DFT results

| Crystal | Space group | Case | lab value | Functional | Result |
|---|---|---|---|---|---|
| Y2Pd12BiSb | I4/mmm | - | - | r²SCAN | length of lattice vector a 8.114 Å; c lattice constant 8.248 Å; mass density 10.92 g/cc; mean nearest-neighbour distance 2.845 Å |
| CaY2TiP4 | P2/m | - | - | r²SCAN | length of lattice vector a 6.699 Å; length of lattice vector b 3.902 Å; c lattice constant 6.821 Å; mass density 3.839 g/cc; mean nearest-neighbour distance 2.688 Å; lattice parameter β (conventional cell) 109.0 deg |
| PtPd2Cu9 | P4/mmm | - | - | r²SCAN | length of lattice vector a 3.680 Å; c lattice constant 11.05 Å; mass density 10.88 g/cc; mean nearest-neighbour distance 2.601 Å; shortest Pd–neighbor distance in the first coordination shell 2.600 Å; distance from Pd to its farthest first-shell neighbor 2.603 Å |
| InGa5P2As4 | Pm | - | - | HSE | length of lattice vector a 6.961 Å; length of lattice vector b 4.012 Å; c lattice constant 9.849 Å; mass density 4.981 g/cc; mean nearest-neighbour distance 2.428 Å; lattice parameter β (conventional cell) 90.03 deg |
| Mn2GeSe4 | I-42m | - | Mn2GeSe4 (orthorhombic): density 5.062 g/cm³ (X-ray density from lattice parameters) | GGA-PBEsol | length of lattice vector a 5.512 Å; c lattice constant 10.99 Å; mass density 4.956 g/cc; mean nearest-neighbour distance 2.410 Å |
| BaCdAsF | P4/nmm | - | a = 4.401 Å (powder) | GGA-PBEsol | length of lattice vector a 4.387 Å; c lattice constant 9.451 Å; mass density 6.276 g/cc; mean nearest-neighbour distance 2.705 Å; shortest Ba–neighbor distance in the first coordination shell 2.640 Å; distance from Ba to its farthest first-shell neighbor 2.640 Å |
| LaIrSbO6 | P312 | -1.5% biaxial strain in the (0001) plane | - | r²SCAN | length of lattice vector a 5.224 Å; c lattice constant 5.265 Å; mass density 7.324 g/cc; mean nearest-neighbour distance 2.046 Å; shortest Sb–neighbor distance in the first coordination shell 1.996 Å; distance from Sb to its farthest first-shell neighbor 1.996 Å |
| HfZr2S2Te4 | Cm | - | - | r2SCAN+D3(BJ) | length of lattice vector a 20.10 Å; length of lattice vector b 3.878 Å; c lattice constant 6.585 Å; mass density 6.054 g/cc; mean nearest-neighbour distance 2.692 Å; lattice parameter β (conventional cell) 91.15 deg |
| RhPdAs | P-62m | +2% uniaxial strain along [0001] | - | r²SCAN | length of lattice vector a 6.407 Å; c lattice constant 3.797 Å; mass density 10.49 g/cc; mean nearest-neighbour distance 2.460 Å; shortest As–neighbor distance in the first coordination shell 2.392 Å; distance from As to its farthest first-shell neighbor 2.731 Å |
| SnC | R3m | - | - | r²SCAN | length of lattice vector a 3.570 Å; c lattice constant 70.00 Å; mass density 6.742 g/cc; mean nearest-neighbour distance 2.186 Å; shortest Sn nearest-neighbor distance 2.185 Å |
| Ca3Cu3Ga6Sn2Si | C2 | at 3 GPa | - | r²SCAN | length of lattice vector a 5.854 Å; length of lattice vector b 10.82 Å; c lattice constant 9.345 Å; mass density 5.861 g/cc; mean nearest-neighbour distance 2.606 Å; shortest Ga–neighbor distance in the first coordination shell 2.420 Å |
| LaMn2Si2C | P4/mmm | spins alternating (001) planes | - | GGA-PBEsol | length of lattice vector a 3.901 Å; c lattice constant 5.362 Å; mass density 6.451 g/cc; mean nearest-neighbour distance 2.222 Å |